[DFT (r2SCAN)] MgNi₁₁ [Cmmm]: volume per atom = 10.9 Å3/atom
[DFT (r2SCAN)] Rb₂Cu₂TiSe₄ [P222]: calculated Eg = 1.00 eV
[DFT (r2SCAN)] BaZn₂N₂ [I4₁/amd]: incompressibility = 68 GPa
[HSE06+D3] GaSe [C2/m]: formation energy per atom = -0.59 eV/atom [experimental value: GaSe (P-6m2): formation enthalpy = -159 kJ/mol (298 K)]